compound	symmetry	method	result	experimental value
cinnabar mercury telluride	P3121, trigonal	HSE06 hybrid DFT	calculated minimum vertical gap between the valence and conduction bands 1.44 eV	HgTe (zincblende, F-43m): band gap = 0.0 eV (298 K, zero-gap, direct)
β-GaAlO3	-	HSE06 hybrid DFT	calculated minimum vertical gap between the valence and conduction bands 5.22 eV; calculated Eg^SOC 5.15 eV; density 4.89 g/cm³; energy relative to the most stable decomposition products 1 meV per atom	GaAlO3 (alloy, R-3c): band gap = 6.45 eV (film, XPS energy-loss onset)
BiBO3	Cc	HSE06 hybrid DFT	calculated minimum vertical gap between the valence and conduction bands 4.83 eV; density 6.84 g/cm³; energy relative to the most stable decomposition products 8 meV per atom	-
HfO2	P21/c	r2SCANh	calculated minimum vertical gap between the valence and conduction bands 5.47 eV; density 10.09 g/cm³; energy relative to the most stable decomposition products 71 meV per atom	HfO2 (monoclinic, P21/c): smallest direct gap = 5.61 eV (powder, 300 K, diffuse reflectance); HfO2 (phase not stated): density = 10 g/cm³
SrHg2Bi2	I41/amd, tetragonal	r2SCAN meta-GGA	calculated minimum vertical gap between the valence and conduction bands 0.39 eV	-
Sr5Mg4NiMn6Pt4O30	C2/m, monoclinic	HSE06 hybrid DFT	calculated minimum vertical gap between the valence and conduction bands 3.02 eV	-
scheelite-type lead tungstate	-	r2SCANh	calculated minimum vertical gap between the valence and conduction bands 4.51 eV; calculated Eg^SOC 4.13 eV; density 8.40 g/cm³; energy relative to the most stable decomposition products -65 meV per atom	optical gap = 3.8 eV (Urbach fit of room-temperature absorption edge), band gap = 3.9 eV (scheelite), density = 8.2 g/cm³ (single crystal)
BaAu2SnTe4	I222, orthorhombic	HSE06 hybrid DFT	calculated minimum vertical gap between the valence and conduction bands 0.67 eV	-
Mg2Ti3O8	C2/m, monoclinic	r2SCANh	calculated minimum vertical gap between the valence and conduction bands 3.97 eV; density 3.80 g/cm³; energy relative to the most stable decomposition products 65 meV per atom	-
Ge6As2P6Se3	P31m	r2SCAN+D4	calculated minimum vertical gap between the valence and conduction bands 1.11 eV	-
CaMg2Bi2	P-3m1	HSE06 hybrid DFT	calculated minimum vertical gap between the valence and conduction bands 1.06 eV; calculated Eg^SOC 0.45 eV; density 5.59 g/cm³; energy relative to the most stable decomposition products -88 meV per atom	density = 5.8 g/cm³ (Al2CaSi2 type, direct density measurement)
Be2Si2C3	I-4m2, tetragonal	HSE06 hybrid DFT	calculated minimum vertical gap between the valence and conduction bands 2.42 eV	-
LiAlGe2Si5As2	C2/m	HSE06 hybrid DFT	calculated minimum vertical gap between the valence and conduction bands 0.96 eV	-
SiClF3 (chlorotrifluorosilane)	R3m, rhombohedral	HSE06 hybrid DFT	calculated minimum vertical gap between the valence and conduction bands 8.05 eV	-
TiVO2	Pbcm	r2SCAN+U	calculated minimum vertical gap between the valence and conduction bands 1.09 eV	-
Ca2FeOsO6	Cm, monoclinic	r2SCAN+U	calculated minimum vertical gap between the valence and conduction bands 1.26 eV	Ca2FeOsO6 (P21/c): band gap = 1.2 eV
CaPbSe2	R-3m, rhombohedral	HSE06 hybrid DFT	calculated minimum vertical gap between the valence and conduction bands 1.62 eV; calculated Eg^SOC 1.12 eV	-
Ba3BN3	P212121	HSE06 hybrid DFT	calculated minimum vertical gap between the valence and conduction bands 1.90 eV	-
RbBaYWO6	F-43m	HSE06 hybrid DFT	calculated minimum vertical gap between the valence and conduction bands 3.97 eV	-
CdZnSe2	I-42d	HSE06 hybrid DFT	calculated minimum vertical gap between the valence and conduction bands 1.83 eV; calculated Eg^SOC 1.70 eV; density 5.39 g/cm³; energy relative to the most stable decomposition products 6 meV per atom	CdZnSe2 (alloy, F-43m): band gap = 2.1 eV (experimental value quoted from Adachi's 2009 compilation)
GaTeBr	Pnma, orthorhombic	HSE06+D3	calculated minimum vertical gap between the valence and conduction bands 3.08 eV; density 5.00 g/cm³; energy relative to the most stable decomposition products 8 meV per atom	GaTeBr (phase not stated): density = 4.83 g/cm³
MgTiWO6	R3	HSE06 hybrid DFT	calculated minimum vertical gap between the valence and conduction bands 4.55 eV; calculated Eg^SOC 4.35 eV	-
Cu2Pt4SiB2S10	Pmna, orthorhombic	HSE06 hybrid DFT	calculated minimum vertical gap between the valence and conduction bands 1.74 eV	-
Li2Sr5Ca10Si4S18	R-3m, rhombohedral	HSE06 hybrid DFT	calculated minimum vertical gap between the valence and conduction bands 1.44 eV; calculated Eg^SOC 1.42 eV	-